Calculated properties

Formula	Symmetry	experimental value	Functional	B_0 [GPa]
SrPbAl4O14B4	#2	-	DFT (r2SCAN)	57
AlAc3O6	#36	-	DFT (r2SCAN)	112
ZnNiP2S6	P21	-	r²SCAN+rVV10	38
AuCu3I4	#215	-	r²SCAN+rVV10	46
PbInPtPd	#63	-	DFT (r2SCAN)	111
Bi2Co3S2	#199	-	r²SCAN+rVV10	78
L12 ZrRh3	Pm-3m	-	DFT (r2SCAN)	230
Bi2Sc3N2	#166	-	r²SCAN+D4	66
Ir2RuTi2GeSi	#9	-	DFT (r2SCAN)	224
AgVTeO6	P-31c	-	DFT (r2SCAN)	86
MgZnO2	R-3m	-	r²SCAN+rVV10	183
AlN	#223	AlN (wurtzite, P63mc): bulk modulus 207.9 GPa	DFT (r2SCAN)	170
Ac2Ni2Ga	Immm	-	DFT (r2SCAN)	58
Tc2MoGe	#225	-	DFT (r2SCAN)	274
V2NiO6	#15	-	r²SCAN+U+rVV10	55
ScMn4N5	#156	-	DFT (r2SCAN)	162